First-principles data

Within WC, trigonal WSiC2 (P3m1) is found to have a calculated electronic band gap of 0.00 eV.
A neutral vacancy on the Cd sublattice (V_Cd) (site 1 of 4) in trigonal ordered CdS0.75Se0.25 (P3m1) (periodic cell with 32 atoms) was studied in r2SCAN meta-GGA (remark: doubtful: the moment doesn't fit the electron count, so bands are partly filled on this k-mesh), where its total spin moment per cell equals 1.341 Bohr magnetons and its max. atomic spin moment ms equals 0.267 Bohr magnetons.
Within r²SCAN+D3(BJ), a two-dimensional crystal of beta-indium(II) selenide (P63/mmc) (3L) is found to have a calculated electronic band gap of 1.19 eV. Measurements on InSe (P63/mmc) find a band gap of 1.34 eV (as the energy of the lowest free exciton, at 17 K, by optical absorption, on a single crystal).
Sb substituting for S in Hg2STe (R3m) (1 in 7) was studied in r2SCAN meta-GGA, where its density of states N(E) averaged over approximately EF ± 0.4 eV equals 0.245 states/eV per atom.